intermetallic Y2FeAl8 (P4/mmm, no. 123) by r2SCAN meta-GGA -> largest atomic moment 1.67 μB, magnetisation 0.00 T, size of the spin polarisation at Fermi level 0.00 %, lead of parallel spins over the best other order -113 meV per magnetic atom
intermetallic Co2Ni3 (I4/mmm, no. 139) by r2SCAN meta-GGA -> largest atomic moment 2.01 μB, magnetisation 1.29 T, size of the spin polarisation at Fermi level 63 %, lead of parallel spins over the best other order 33 meV per magnetic atom [experiment: Ni0.6Co0.4 (alloy, fcc, Fm-3m): saturation magnetisation = 1.16 T]
CaNdMnTiO6 (Pc, no. 7) by r2SCAN meta-GGA (remark: 4f moments left out) -> largest atomic moment 3.20 μB, magnetisation 0.00 T, lead of parallel spins over the best other order -3 meV per magnetic atom
manganese titanium selenide MnTiSe4 (P2/m, no. 10) by r2SCAN+rVV10 (remark: the magnetic order is undecided) -> largest atomic moment 3.25 μB, magnetisation 0.27 T, size of the spin polarisation at Fermi level 76 %, lead of parallel spins over the best other order 2 meV per magnetic atom
intermetallic PuIn4 (Imma, no. 74) by r2SCAN meta-GGA -> largest atomic moment 5.34 μB, magnetisation 0.00 T, size of the spin polarisation at Fermi level 0.00 %, lead of parallel spins over the best other order -51 meV per magnetic atom
Mg8Cd16Zn7CrSe32 (C2, no. 5) by r2SCAN+rVV10 (remark: the magnetic order is undecided) -> largest atomic moment 3.42 μB, magnetisation 0.03 T, lead of parallel spins over the best other order 0.0 meV per magnetic atom
MnSn8Ge7F48 (Fmmm, no. 69) by r2SCAN0 (remark: the magnetic order is undecided) -> largest atomic moment 2.62 μB, magnetisation 0.03 T
Ti6InBi (Amm2) by r2SCAN meta-GGA -> largest atomic moment 1.04 μB, magnetisation 0.00 T, size of the spin polarisation at Fermi level 0.00 %, lead of parallel spins over the best other order -48 meV per magnetic atom
Sr3Fe3TaSi2O14 (P321, no. 150) by HSE06 hybrid DFT (remark: the magnetic order is undecided) -> largest atomic moment 3.85 μB, magnetisation 0.19 T, lead of parallel spins over the best other order -18 meV per magnetic atom
barium lanthanum titanium oxide Ba8La15TiO32 (C2/m, no. 12) by HSE06 hybrid DFT (remark: the magnetic order is undecided) -> largest atomic moment 0.71 μB, magnetisation 0.01 T
Fe3Sn (Pmmn) by r2SCAN meta-GGA -> largest atomic moment 2.84 μB, magnetisation 1.66 T, size of the spin polarisation at Fermi level 31 %, lead of parallel spins over the best other order 20 meV per magnetic atom [experiment: Fe3Sn (D0_19, P63/mmc): ordered moment = 2.27 μB (for Fe, 77 K); Fe3Sn (P63/mmc): saturation magnetisation = 1.48 T (300 K)]
La5Te3 (Pnma) by r2SCAN meta-GGA (remark: the magnetic order is undecided) -> largest atomic moment 0.12 μB, magnetisation 0.04 T, size of the spin polarisation at Fermi level 7 %
intermetallic Ti2VPd (P42/mmc, no. 131) by r2SCAN meta-GGA -> largest atomic moment 1.34 μB, magnetisation 0.00 T, size of the spin polarisation at Fermi level 0.00 %, lead of parallel spins over the best other order -55 meV per magnetic atom
intermetallic CrAl7 (Fm-3m, no. 225) by r2SCAN meta-GGA -> largest atomic moment 3.24 μB, magnetisation 0.33 T, size of the spin polarisation at Fermi level 12 %, lead of parallel spins over the best other order 197 meV per magnetic atom
bismuth iron oxide BiFeO3 (R-3, no. 148) by r2SCAN+U -> largest atomic moment 4.01 μB, magnetisation 0.00 T, lead of parallel spins over the best other order -9 meV per magnetic atom [experiment: BiFeO3 (R3c): saturation magnetisation = 0.01488 T (film, 298 K, weak ferromagnetism, maximum field 2387 kA/m); BiFeO3 (R3c): ordered moment = 3.9 μB (for Fe, give or take 0.2, including the spin that spreads onto neighbouring oxygen, at 5 K, by inelastic neutron scattering, on a single crystal)]
manganese hafnium oxide MnHf15O32 (P1, no. 1) by r2SCAN meta-GGA (remark: the magnetic order is undecided) -> largest atomic moment 2.56 μB, magnetisation 0.07 T, lead of parallel spins over the best other order 0.0 meV per magnetic atom
V2O2(OH)3 (Cm, no. 8) by r2SCAN+D4 -> largest atomic moment 1.18 μB, magnetisation 0.00 T, lead of parallel spins over the best other order -6 meV per magnetic atom
EuOI (P4/nmm, no. 129) by r2SCAN+rVV10 -> largest atomic moment 6.04 μB, magnetisation 0.95 T, size of the spin polarisation at Fermi level 97 %, lead of parallel spins over the best other order 21 meV per magnetic atom
barium yttrium iron oxide Ba2YFeO5 (P21/c, no. 14) by r2SCAN+U -> largest atomic moment 3.72 μB, magnetisation 0.00 T, lead of parallel spins over the best other order -3 meV per magnetic atom
Cu3Ga2(SeO3)6 (P21/c, no. 14) by r2SCAN meta-GGA -> largest atomic moment 0.67 μB, magnetisation 0.00 T, lead of parallel spins over the best other order -22 meV per magnetic atom
Ba7Sr8NiO16 (C2/m) by r2SCAN meta-GGA (remark: the magnetic order is undecided) -> largest atomic moment 1.65 μB, magnetisation 0.04 T, lead of parallel spins over the best other order 0.0 meV per magnetic atom
intermetallic MnCo5Al2 (P4/mmm, no. 123) by r2SCAN meta-GGA -> largest atomic moment 3.22 μB, magnetisation 1.27 T, size of the spin polarisation at Fermi level 75 %, lead of parallel spins over the best other order 123 meV per magnetic atom
radium strontium osmium oxide Ra2SrOsO6 (Fm-3m, no. 225) by r2SCAN meta-GGA -> largest atomic moment 0.87 μB, magnetisation 0.00 T, size of the spin polarisation at Fermi level 0.00 %, lead of parallel spins over the best other order -7 meV per magnetic atom
Co4Ir3 (Immm) by r2SCAN meta-GGA -> largest atomic moment 2.06 μB, magnetisation 0.00 T, size of the spin polarisation at Fermi level 0.00 %, lead of parallel spins over the best other order -5 meV per magnetic atom